Simulation summary

LDA (VWN) gives Hf2CSn MAX phase (P63/mmc) a DOS near EF (about ±0.4 eV) of 0.348 states/eV per atom. PBEsol gives Y₂Sc₂InN₅ (I4/mmm) a calculated max. energy gap near EF of 0.277 eV and a calculated occupied-unoccupied gap of 0.277 eV. PBE gives a film with its surfaces parallel to the (010) planes of TaMo (film thickness ~9 Å, {110}-oriented with respect to the parent cubic axes, Ti in place of the outermost Ta) a work function of 4.43 eV. PBE+D3(BJ) gives InGa₂N₃(100) surface (Cmc2₁) (14.9 Å thick film) an electron affinity χ of 4.84 eV. PBEsol gives a Nᵢ (q = 0) center in Li₂Sb₂Se₃S (P1) (32-atom supercell) a calculated occupied-unoccupied gap of 0.000 eV. PET-OMat-S (machine-learned potential) gives Mn2CuSn (Ama2) an arithmetic mean of the Voigt and Reuss shear moduli of 45.53 GPa, a modulus of elasticity (Hill average) of 111.3 GPa, a ν (Hill average) of 0.222, a speed of sound (longitudinal, polycrystalline) of 3.925 km s⁻¹, a transverse sound velocity vt of the polycrystalline aggregate of 2.346 km s⁻¹ and a ΘD (elastic) of 315.8 K. LDA predicts that a two-dimensional structure of ordered SnS₁.₈Se₀.₂ (Cm) (layer number N = 1) has a hole conductivity effective mass (directional harmonic mean) of 0.423 m_e. LDA predicts that a Zn_Al center (3-fold site) in Al₂NP (P3m1) (site fraction 1/18) (remark: doubtful: it includes the strain energy of another functional's geometry) has a substitution energy E_sub of 1.01 eV. PBEsol predicts that magnesium tin nitride (R3m) has a calculated occupied-unoccupied gap of 0.000 eV and a calculated max. energy gap near EF of 0.314 eV. As measured, MgSnN2 (alloy, Fm-3m) has a band gap of 2.3 eV. PBE predicts that WGeSi(100) surface (P4/nmm) (8.1 Å thick film) has a DOS near EF (about ±0.2 eV) of 0.553 states/eV per atom. PBE gives ordered W₀.₅Mo₀.₅Si₂(100) surface (C2/m) (11.8 Å thick film) a DOS near EF (about ±0.2 eV) of 0.433 states/eV per atom. PBEsol predicts that CeTiS₂(11-20) surface (R-3m) (5.6 Å thick film) has a DOS near EF (about ±0.2 eV) of 2.226 states/eV per atom. MACE-MPA-0 (machine-learned potential) gives PdNiGe (Amm2) a formation energy of -0.40 eV/atom. r2SCAN gives Sc₂GaAlO₆ (R3) a unit-cell parameter a of 5.116 Å and a lattice parameter c of 13.48 Å. AM05 predicts that RhTe2 (Pnnm) has a DOS near EF (about ±0.2 eV) of 0.723 states/eV per atom. HSE03 gives ordered SnS₀.₅Se₀.₅ (P2₁/m) a calculated energy band gap of 0.96 eV.